crystal  symmetry  case  theory  mean atomic volume [Å³/atom]  experiment
AlTaO4 (aluminum orthotantalate)  Cmc21  at 5 GPa  DFT (PBEsol)  12  AlTaO4 (C2/m) at ambient pressure: volume 11.73 Å³/atom (diffraction)
ordered SnS0.4Se0.6  C2/m  -  DFT (PBEsol)  25  -
ordered PtSi0.25Ge0.75  Pm  +1% biaxial strain in the (001) plane  r2SCAN meta-GGA  16  -
CdCo2O3  C2/m  +1% biaxial strain in the (001) plane  DFT (PBE)  11  -
NbP (niobium monophosphide)  P-6m2  -  DFT (PBE)  16  -
δ-caesium lead triiodide  Pnma  -  MACE-MPA-0+D3(BJ) (machine-learned potential)  45  volume 44.39 Å³/atom (293 K, diffraction)
BaHfP2  R-3m  at 1.5 GPa  DFT-LDA  23  -
LuNiGa4  Cmcm  -  DFT (PBE)  17  -